Compound; Symmetry; Theory; Theoretical electronic band gap [eV]; measured
ordered SnSe0.75S1.25; P3m1, trigonal; r2SCAN+rVV10; 1.3; SnSe0.75S1.25 (alloy, P-3m1): optical gap 1.71 eV (300 K, piezoreflectance)
brownmillerite Al2Ca2O5; -; HSE06 hybrid DFT; 5.3; -
FeAgS2; I-42d, tetragonal; HSE06 hybrid DFT; 1.9; FeAgS2 (I-42d): band gap 0.88 eV (nanostructure, optical measurements on nanowire ensembles)
B2 HfCo; Pm-3m; r2SCAN meta-GGA; 0.0; -
weberite-type La3TaO7; Cmcm; r2SCANh; 4.9; band gap 4.6 eV (orthorhombic weberite)
AgThSbO; P4/nmm, tetragonal; HSE06 hybrid DFT; 0.2; -
Al2Te3O9; P63/m, hexagonal; HSE06 hybrid DFT; 5.3; -
orthorhombic MoCs2O4; -; r2SCAN+U; 5.1; -
NbMgO3; P-1, triclinic; HSE06 hybrid DFT; 1.7; -
Li3SiTe3; P-31m, trigonal; DD-r2SCANH with spin-orbit coupling; 2.4; -
wurtzite GaAs; P63mc; HSE06 hybrid DFT; 1.3; GaAs (F-43m): band gap 1.4 eV (300 K)
Mo3VCuS8; Pnnm, orthorhombic; HSE06 hybrid DFT; 1.1; -
double perovskite NbLuBa2O6; -; HSE06 hybrid DFT; 4.5; -
La8LuSc7SbAsSe12S8Br2; P1; G0W0 with spin-orbit coupling; 2.2; -
BaTa2O6; P-31m; DD-r2SCANH with spin-orbit coupling; 7.2; BaTa2O6 (orthorhombic): band gap 4.1 eV
ZrBaP2; R-3m, rhombohedral; DFT (PBEsol); 0.0; -
Sn8Sr8K8HCl39; P1, triclinic; HSE06 hybrid DFT; 3.6; -
Ga13Co3K2; Pmma, orthorhombic; DFT (PBEsol); 0.0; -
IrNiSi4; Aea2, orthorhombic; r2SCAN meta-GGA; 0.0; -
Al3Au2AgO6; C2/m, monoclinic; HSE06 hybrid DFT; 2.2; -
AlCu2BSe4; I-4, tetragonal; HSE06 hybrid DFT; 2.6; -
LiInSe2; Fd-3m; G0W0 with spin-orbit coupling; 2.0; LiInSe2 (orthorhombic, Pna21): band gap 2.86 eV (direct)
Sb2Se3; R-3m, rhombohedral; HSE06+D3; 0.0; Sb2Se3 (orthorhombic, Pnma): band gap 1.2 eV
ZnAl2SnAs4; I-4; r2SCAN meta-GGA; 1.1; -